crystal	symmetry	case	functional	remark	result	experiment
TiMo2	P-3m1	-	DFT-PBE	-	volume per atom 15.8 Å³/atom	-
rocksalt PbSe	Fm-3m	-	GW (G0W0 from LDA)	-	calculated Eg^dir 0.434 eV	smallest direct gap = 0.29 eV (rocksalt, 300 K)
Zr3VC4	Pm-3m	-	SevenNet-0 (machine-learned potential)	-	polycrystalline shear modulus in the Voigt-Reuss-Hill approximation 143.7 GPa; polycrystalline Young's modulus (Hill) 360.9 GPa; C11 515.5 GPa; C12 111.5 GPa; C44 114.1 GPa; Poisson's ratio (Voigt–Reuss–Hill average) 0.256	-
PbGe2SiO8	P2	-	DFT-PBEsol	doubtful	reciprocal of the direction-averaged inverse hole effective mass 2.226 m_e	-
Zn4Te2SSe	Amm2	at 6 GPa	PET-OMat-S+D3(BJ) (machine-learned potential)	-	volume per atom 22.5 Å³/atom	-
cubic Na3PS4	-	+4.5% uniaxial strain along [111], other dimensions held	DFT-PBEsol	-	avg. NN distance rNN 2.352 Å; min. S–1NN distance 2.062 Å; maximum first-shell S–neighbour separation r_max 2.075 Å	-
Ge3C	P-3m1	-	r2SCAN+rVV10	doubtful	DOS near EF (about ±0.2 eV) 0.054 states/eV per atom	-
YP	Fm-3m	-	DFT (r2SCAN)	-	Poisson's ratio (Voigt–Reuss–Hill average) 0.211; longitudinal wave speed cL in a polycrystal 6.370 km s⁻¹; transverse elastic wave velocity in the polycrystal 3.854 km s⁻¹; elastic Debye temperature θD 446.5 K	-
NaSr2O6I	Fm-3m	-	DFT-PBEsol	-	CBM effective mass 0.47 m_e	-
BaSrTi2O6	Amm2	-	GW (G0W0 from PBE)	-	calculated band gap Eg 3.40 eV	BaSrTi2O6 (alloy, Pm-3m): band gap = 3.46 eV (film, optical absorption edge)
K2AuYCl6	Fm-3m	on the lattice of K2AuSbCl6	DFT-PBEsol	-	reciprocal of the direction-averaged inverse hole effective mass 0.735 m_e	-
GeSiO4	Cmmm	-	DFT-PBE	without LO-TO splitting	ω_max(Γ) 846 cm⁻¹	-
ordered AgI0.5Br0.5	P4/mmm	-	PBE+D3	-	energy relative to the P4/nmm ordering 1.248 meV/atom	-
ordered ZnSe0.5Te0.5	P-4m2	+1% uniaxial strain along [110]	DFT-PBE	-	unit-cell edge length a 4.235 Å; length of lattice vector c 5.925 Å; density ρ 5.271 g/cc; avg. NN distance rNN 2.556 Å; min. Te–1NN distance 2.645 Å; maximum first-shell Te–neighbour separation r_max 2.645 Å	-
La2IrAuSi2	Imm2	+3% uniaxial strain along [100]	PET-OMAD-S (machine-learned potential)	-	volume per atom 22.2 Å³/atom	-
NaBiTi2O6	P4mm	at 8 GPa	DFT-PBE	-	calculated band gap Eg 2.35 eV	Bi0.5Na0.5TiO3 (rhombohedral perovskite, R3c) at ambient pressure: band gap = 3.3 eV